DFT results

According to evGW@r2SCAN, O$_4$PbSi in P$\bar{4}$2$_1$m, tetragonal has a calculated smallest valence-to-conduction band gap at the same k-point of 1.415 eV.
According to r2SCAN meta-GGA, InGa4AsP4 in R3m has a calculated smallest valence-to-conduction band gap at the same k-point of 1.273 eV.
According to DFT-LDA, Na$_2$S$_3$Sc$_2$Te in C2, monoclinic (lattice parameters set to Na$_2$Al$_2$S$_3$Te values) has a calculated smallest valence-to-conduction band gap at the same k-point of 2.360 eV.
At the HSE06 hybrid DFT level, Al$_3$As$_4$B in Pmm2, orthorhombic shows a calculated smallest valence-to-conduction band gap at the same k-point of 1.492 eV.
According to HSE06 hybrid DFT, RbZnP in P-6m2 (on the lattice of KZnP) has a calculated smallest valence-to-conduction band gap at the same k-point of 1.859 eV.
According to HSE06 hybrid DFT, AlGaSSe$_2$ in Cc, monoclinic ((001) plane strained biaxially by -3%) has a calculated smallest valence-to-conduction band gap at the same k-point of 3.258 eV, an E(ε) − E(0) of 11.74 meV per atom and a mean in-plane normal stress in the tension-positive convention of -2.801 GPa.
In the lab, S2Sb2Se (alloy, Pnma) shows a band gap of 1.42 eV (film, optical transmission). At the M11-L level, S$_2$Sb$_2$Se in R$\bar{3}$m, rhombohedral (at 2 GPa) shows a calculated smallest valence-to-conduction band gap at the same k-point of 0.624 eV.
According to DFT (PBEsol), O$_7$Sc$_2$SnTi in Cm, monoclinic has a calculated smallest valence-to-conduction band gap at the same k-point of 4.240 eV.
According to RS-DDH, SrGa2O4 in Pnma has a calculated smallest valence-to-conduction band gap at the same k-point of 5.444 eV.
When N4Si3 (Fd-3m) is measured, the band gap is 4.8 eV (c (cubic)). At the MGGAC level, spinel N$_4$Si$_3$ shows a calculated smallest valence-to-conduction band gap at the same k-point of 4.536 eV.
According to DFT (PBEsol), Al$_5$As$_2$Ga$_2$Sb$_5$ in R3m, rhombohedral (uniaxial strain ε = +1.2% along [0001]) has a calculated smallest valence-to-conduction band gap at the same k-point of 0.257 eV.
At the HSE06 hybrid DFT level, FeGeRuTi in F$\bar{4}$3m, cubic (+3% strain along [001], no Poisson relaxation) shows a calculated smallest valence-to-conduction band gap at the same k-point of 1.361 eV, an E(ε) − E(0) of 14.42 meV per atom and a σ (uniaxial, tension positive) of 11.61 GPa.